DFT results

| Crystal | Symmetry | System | Functional | Remark | E_vac − E_CBM [eV] | experimental value |
|---|---|---|---|---|---|---|
| ScGaO3 | R3c | (11-20) surface, 5.2 Å film | r2SCAN meta-GGA | - | 3.3 | - |
| ordered Ge0.5Si0.5O2 | Cmmm, no. 65 | (100) face, 6.1 Å thick layer | r2SCAN meta-GGA | - | 4.6 | - |
| MoSSe | P-3m1, no. 164 | 2D slab, 2 monolayers | DFT (PBEsol) | - | 3.8 | - |
| InSe | R3m, no. 160 | 2D slab, 2 monolayers | PBE+D4 | - | 4.7 | InSe (layered, R3m): electron affinity 4.45 eV (few layers) |
| hexagonal Na3Sb | - | (0001) face, 9.5 Å thick layer | PBE+D3 | - | 1.7 | Na3Sb (hexagonal, P63/mmc): electron affinity 2.5 eV (n-type photocathode) |
| Sc2InGaO6 | P-3m1 | (10-10) surface, 5.8 Å film | DFT (PBEsol) | - | 4.5 | - |
| PbSnS2 | Amm2, no. 38 | (010) face, 10.3 Å thick layer | r2SCAN meta-GGA | - | 3.8 | - |
| YScO3 | P21/m, no. 11 | (010) face, 7.5 Å thick layer | DFT (PBEsol) | - | 1.5 | - |
| LiOH | - | neutral point defect V_H in a sheet, 24-atom supercell | DFT (PBE) | doubtful | 4.5 | - |
| InBiPBr | - | sheet, under +2% of biaxial strain in its plane | DFT (PBEsol) | doubtful | 4.8 | - |
| Cd2ZnTe3 | I-4m2, no. 119 | (100) face, 6.9 Å thick layer | DFT (PBE) | - | 3.8 | - |
| InS | - | 2D slab | DFT (PBE) | - | 4.6 | - |
| Cd2HgS2Te | P3m1, no. 156 | (11-20) face, 4.3 Å thick layer | r2SCAN meta-GGA | - | 3.8 | - |
| MgCdS2 | P3m1 | (11-20) surface, 4.0 Å film | DFT-LDA | - | 3.8 | - |
| tetragonal ZrO2 | - | (100) face, 9.1 Å thick layer | vdW-DF | - | 2.4 | ZrO2 (phase not stated): electron affinity 2.4 eV |
| WMoSeTe3 | C2/m | sheet, 1 layer | DFT (PBEsol) | doubtful | 3.8 | - |
| ordered Cd0.5Zn0.5O | Pmc21, no. 26 | (010) face, 18.2 Å thick layer | HSE06@PBE | - | 5.4 | - |
| cubic GaN | - | (110) face, 11.3 Å thick layer | PBEsol+D3(BJ) | - | 4.4 | GaN (wurtzite, P63mc): electron affinity 4.1 eV (298 K) |
| InGa5P6 | Cm, no. 8 | (010) face, 11.7 Å thick layer | r2SCAN meta-GGA | - | 4.3 | - |
| ordered In0.5Ga0.5Sb | P3m1, no. 156 | (11-20) face, 4.5 Å thick layer | PBEsol+D3 | - | 3.7 | - |
| ordered InP0.4Sb0.6 | Imm2, no. 44 | (100) face, 8.9 Å thick layer | r2SCAN meta-GGA | - | 3.7 | - |
| SiGe | I-4m2 | (100) surface, 3.9 Å film, hydrogen-capped | PBE0@PBE | - | 2.3 | - |
| ordered W0.5Mo0.5S0.5Se1.5 | Cm, no. 8 | 2D slab, 2 monolayers | HSE06 hybrid DFT | doubtful | 4.0 | - |
| Sb2S3 | - | 2D slab | HSE06+D3(BJ) | - | 3.9 | - |
| 2H-WSSe | P63mc | sheet, 1 layer | HSE06@PBE | doubtful | 3.0 | - |
| Mg2ZnO3 | P21/m, no. 11 | (100) face, 5.1 Å thick layer | HSE06@PBE | - | 5.1 | - |
| TiGeO4 | Pmn21, no. 31 | (100) face, 5.8 Å thick layer | DFT (PBE) | - | 4.9 | - |
| Al2NP | P3m1, no. 156 | (11-20) face, 3.5 Å thick layer | HSE06 hybrid DFT | - | 2.8 | - |
| wurtzite HgTe | P63mc, no. 186 | (10-10) face, 12.0 Å thick layer | HSE06 hybrid DFT | - | 4.3 | HgTe (F-43m): electron affinity 5.5 eV |
| ordered GaSe0.5S0.5 | P-3m1, no. 164 | 2D slab, 2 monolayers | HSE06@PBE | - | 3.7 | - |
| In3PAsSb | Imm2, no. 44 | (100) face, 4.4 Å thick layer | HSE06 hybrid DFT | - | 3.4 | - |
| Pb2SnSe2Te | Imm2, no. 44 | (100) face, 8.7 Å thick layer | DFT (PBE) | - | 3.8 | - |